defect chalcopyrite HgGa2Se4 (I-4) | PBEsol (remark: without LO-TO splitting) | highest Γ-point phonon frequency 254 1/cm
Ti3SnO4 (Imm2) | GFN1-xTB (tight binding) (remark: doubtful: it relaxed to a cell whose proportions differ from the given one's by over 8%; without LO-TO splitting) | highest Γ-point phonon frequency 544 1/cm
BaCuGaP2 (I-4m2, tetragonal) | SevenNet-0 (machine-learned potential) (remark: without LO-TO splitting) | highest Γ-point phonon frequency 265 1/cm
Al6PAs3Sb2 (P3m1) | PET-OMat-S (machine-learned potential) (remark: without LO-TO splitting) | highest Γ-point phonon frequency 411 1/cm
Ga2AlAs2Sb (P3m1, trigonal), uniaxial strain ∥ [11-20]: +1.5%, transverse dimensions constant | PET-OMat-S (machine-learned potential) (remark: without LO-TO splitting) | highest Γ-point phonon frequency 316 1/cm
Sr2TiNbSe6 (P4/mmm) | PW91 (remark: without LO-TO splitting) | highest Γ-point phonon frequency 242 1/cm
zinc-blende CdS, +1.5% equibiaxial strain in (110) | PBEsol (remark: without LO-TO splitting) | highest Γ-point phonon frequency 230 1/cm [observed: CdS (F-43m): highest zone-centre phonon 246 cm⁻¹ (film, 4.1 nm, 100 K, in situ resonant Raman)]
Ge7Si (Amm2) | revPBE (remark: without LO-TO splitting) | highest Γ-point phonon frequency 358 1/cm